r2SCAN+U run on Sr2MoO4 in Pbca, No. 61 (remark: has imaginary modes; without LO-TO splitting) finished: highest zone-center phonon = 811 cm-1
r2SCAN meta-GGA run on CaZnO2 in P3121, No. 152 (remark: without LO-TO splitting) finished: highest zone-center phonon = 627 cm-1
r2SCAN meta-GGA run on CaZrGe2O7 in C2, No. 5 (remark: without LO-TO splitting) finished: highest zone-center phonon = 896 cm-1
r2SCAN+rVV10 run on SnO in Cmce (remark: has imaginary modes; without LO-TO splitting) finished: highest zone-center phonon = 572 cm-1
r2SCAN meta-GGA run on YbIn in Pm-3m, No. 221 (remark: without LO-TO splitting) finished: highest zone-center phonon = 111 cm-1
r2SCAN+rVV10 run on Ag2In2Te3S in C2, No. 5 (remark: without LO-TO splitting) finished: highest zone-center phonon = 292 cm-1
r2SCAN+U run on Ruddlesden-Popper Sr3Fe2O6 in I4/mmm (remark: without LO-TO splitting) finished: highest zone-center phonon = 648 cm-1
r2SCAN+rVV10 run on LiHSO4 (lithium hydrogen sulfate) in P21/c, No. 14 (remark: without LO-TO splitting) finished: highest zone-center phonon = 3055 cm-1
r2SCAN+rVV10 run on IO2 (iodine dioxide) in P21/c, No. 14 (remark: without LO-TO splitting) finished: highest zone-center phonon = 831 cm-1 [experiment: highest zone-centre phonon 830 cm⁻¹ (Raman spectroscopy)]
r2SCAN meta-GGA run on Sr2Ca(BO3)2 in C2/m, No. 12 (remark: without LO-TO splitting) finished: highest zone-center phonon = 1264 cm-1
r2SCAN+rVV10 run on Sr(BF4)2 in P-3m1 (remark: without LO-TO splitting) finished: highest zone-center phonon = 1144 cm-1
r2SCAN meta-GGA run on Ag5OF5 in C2/m, No. 12 (remark: has imaginary modes; without LO-TO splitting) finished: highest zone-center phonon = 373 cm-1
r2SCAN+U run on VSbO4 (vanadium antimonate) in I41md, No. 109 (remark: without LO-TO splitting) finished: highest zone-center phonon = 770 cm-1
r2SCAN+rVV10 run on K2PuCl6 in P-1 (remark: without LO-TO splitting) finished: highest zone-center phonon = 303 cm-1
r2SCAN+rVV10 run on InAl3Sb4 in P-43m, No. 215 (remark: without LO-TO splitting) finished: highest zone-center phonon = 328 cm-1
r2SCAN+rVV10 run on Ba2InAsSe5 in Cmc21 (remark: has imaginary modes; without LO-TO splitting) finished: highest zone-center phonon = 247 cm-1